Simulation summary

Task: estimate the MACE-MPA-0 (machine-learned potential) result for intermetallic Ba2Pd3Ga (Pmm2) (in the unit cell of Ba2Au3Ga) (remark: without LO-TO splitting).
Answer: maximum zone-center phonon frequency (no LO-TO splitting) 150 cm^-1

Task: estimate the GGA-PBEsol result for barium gold oxide (BaAu2O2) (I41/amd).
Answer: effective mass of electrons 0.31 mₑ

Task: estimate the r²SCAN result for Li2IBr (I-42d).
Answer: m_h* (harmonic average over directions) 1.470 mₑ and ω_max(Γ) of the simulation cell 354.3 cm^-1

Q: What does evGW0@PBEsol give for NaInGeO4 (I-4)?
A: The calculated energy band gap is 4.96 eV.

Task: estimate the GGA-PBEsol result for MgAgInGa (Cm).
Answer: mean atomic volume 20.6 A^3/atom

Task: estimate the HSE12s+SOC result for W2MoSiC4 (P3m1).
Answer: calculated energy band gap 0.00 eV

Task: estimate the r²SCAN result for intermetallic NiPt2Fe (P4/mmm).
Answer: magnetic moment per atom 1.29 μ_B/atom

Q: What does TPSSh give for Cd2SeTe (P3m1)?
A: The calculated minimum direct band gap is 0.974 eV.

Task: estimate the r²SCAN result for hafnium aluminum silicide (HfAl2Si) (I4/mmm) (remark: without LO-TO splitting).
Answer: maximum zone-center phonon frequency (no LO-TO splitting) 351 cm^-1

Task: estimate the GGA-PBEsol result for SiGeO4 (I-4).
Answer: mean atomic volume 15.4 A^3/atom

Q: What does GGA-PBEsol give for intermetallic YCu3Ga2 (Cmmm)?
A: The mean density of states in a window of roughly ±0.2 eV centred on E_F is 0.356 states/eV per atom, the shear modulus (VRH average) is 60.64 GPa, the Hill-averaged Young's modulus is 155.3 GPa, the intraband plasma frequency ω_p (isotropic average) is 5.700 eV, the direction-averaged ρλ is 11.45 10⁻¹⁶ Ω m² and the polycrystalline Poisson's ratio ν (Hill average) is 0.281.

Task: estimate the GGA-PBEsol result for Ca2Br3F (Pn-3m) (remark: doubtful: the cell and its end members may not have kept one structure).
Answer: enthalpy of mixing ΔH_mix from the Fm-3m end members CaF2 and CaBr2 225.6 meV per atom

Q: What does HSEsol give for intermetallic LaIr (P63/mmc)?
A: The calculated energy band gap is 0.00 eV.

In the lab, unstrained BeO (wurtzite, P63mc) shows a band gap of 10.6 eV.
Task: estimate the r²SCAN50 result for beryllium oxide (BeO) (I4/m) (biaxial ε_∥ = +1.5%, (001) plane).
Answer: calculated energy band gap 11.43 eV

Q: What does Stillinger-Weber (force field) give for HgZnSSe (P3m1)?
A: The mean atomic volume is 23.8 A^3/atom.

Q: What does DD-RSH-CAM give for Mg2CdZnSe4 (Amm2)?
A: The calculated energy band gap is 3.20 eV.

Q: What does LDA give for manganese aluminum silicide (Mn4Al3Si) (P4/mmm) (biaxial ε_∥ = +0.75%, (001) plane)?
A: The mean density of states in a window of roughly ±0.2 eV centred on E_F is 0.966 states/eV per atom, the spin polarisation near the Fermi level is -50.67 % and the maximum spin magnetic moment on a single atom is 1.806 μB.

Task: estimate the HSE result for ZnLaScCd (F-43m).
Answer: mean density of states in a window of roughly ±0.2 eV centred on E_F 0.840 states/eV per atom and average v_F 3.803 10⁵ m/s

Q: What does GGA-PBEsol give for titanium indium nitride (Ti3InN) (Pmmm)?
A: The formation enthalpy is -1.00 eV/atom.

Task: estimate the HSE result for Ca2La4Sn2ON (I4/mmm).
Answer: bulk modulus B 70 GPa

Task: estimate the r²SCAN-L result for SrOs2O6 (P-31m) (+0.5% biaxial strain in the (0001) plane).
Answer: calculated energy band gap 0.00 eV

Task: estimate the r²SCAN+rVV10 result for CdMg4STe4 (Imm2).
Answer: formation enthalpy -1.01 eV/atom

Task: estimate the SevenNet-0 (machine-learned potential) result for sodium rubidium thallium bromide (NaRb2TlBr6) (R-3).
Answer: formation enthalpy -1.35 eV/atom

Q: What does GGA-PBEsol give for PtNi3Se6 (R3)?
A: The mean density of states in a window of roughly ±0.2 eV centred on E_F is 0.534 states/eV per atom, the shear modulus (VRH average) is 35.80 GPa, the Hill-averaged Young's modulus is 97.33 GPa, the stiffness matrix element C11 is 178.8 GPa, the stiffness matrix element C12 is 90.57 GPa and the stiffness matrix element C13 is 97.38 GPa.

Task: estimate the HSE result for intermetallic HfAuCu4 (F-43m) (remark: without LO-TO splitting).
Answer: maximum zone-center phonon frequency (no LO-TO splitting) 326 cm^-1

Task: estimate the PBEsol+SOC result for cesium neodymium sulfide (CsNdS2) (P63/mmc).
Answer: maximum spin magnetic moment on a single atom 2.866 μB and highest atom-resolved orbital moment m_L in absolute value 1.962 μB

Q: What does r²SCAN+rVV10 give for SrGe2Cl6 (C2/m)?
A: The density is 3.080 g/cm^3, the average nearest-neighbour interatomic distance is 2.604 Å, the lattice parameter a is 16.17 Å, the lattice parameter b is 4.120 Å, the unit-cell parameter c is 7.233 Å and the angle between the a and c axes of the conventional cell is 94.22 degrees.

Task: estimate the AM05 result for Be2SnGeBi2As2 (C2).
Answer: calculated energy band gap 0.00 eV

Q: What does GAM give for cesium tantalum fluoride (CsTaF3) (Pm-3m) (remark: doubtful: a missing or small moment may come from starting with too little spin, or none)?
A: The mean density of states in a window of roughly ±0.4 eV centred on E_F is 1.085 states/eV per atom.

Task: estimate the r²SCAN result for intermetallic TiV2Ru (F-43m) (at a pressure of 9 GPa).
Answer: mean density of states in a window of roughly ±0.2 eV centred on E_F 1.075 states/eV per atom and average v_F 3.984 10⁵ m/s

Task: estimate the mBEEF result for intermetallic Ti3Sn (Pmmn).
Answer: mean density of states in a window of roughly ±0.2 eV centred on E_F 1.061 states/eV per atom

Task: estimate the SG4 result for sodium rubidium thallium chloride (NaRb2TlCl6) (R-3) (remark: without LO-TO splitting).
Answer: maximum zone-center phonon frequency (no LO-TO splitting) 257 cm^-1